1. BHRh$_2$ [P6$_3$/mmc]: PBEsol with the coupling to phonons Sommerfeld coefficient 8.29 mJ/(mol K²)
2. AuC$_4$Rb [P6/mmm]: r²SCAN+rVV10, from the optical spectrum free-carrier plasma energy 3.62 eV
3. AcNaO$_2$ [I4$_1$/amd]: HSE06 atomic volume 18.2 Å^3/atom
4. NaPSn [P6$_3$mc]: vdW-DF3-opt2 formation energy -0.33 eV/atom
5. Li8PbO6 [R-3]: r²SCAN atomic volume 9.2 Å^3/atom; vs experiment: volume = 9.24 Å³/atom (diffraction)
6. Li2CoTeO6 [R-3]: r²SCAN+U atomic volume 9.3 Å^3/atom
7. Rb2GaCl7 [P21/m]: HSE06 calculated electronic band gap 4.32 eV
8. As$_3$CsKNi$_3$ [Amm2]: r²SCAN+rVV10, from the Fermi surface ⟨ω$_p$⟩ 2.82 eV
9. Ag$_2$CaRbTe$_4$ [I4mm]: r²SCAN+rVV10 net magnetization 0.00 μ_B/atom
10. WMo3C4 [P-6m2]: phonons alone in PBEsol, at 300 K electronic mean free path ℓ at room temperature 23.1 nm
11. MnTe [F-43m]: r²SCAN+rVV10 net magnetization 0.00 μ_B/atom
12. PdH [Fm-3m]: PBEsol ρ$_{calc}$ 10.57 g/cm³, total DOS at the Fermi energy 0.23 per eV per atom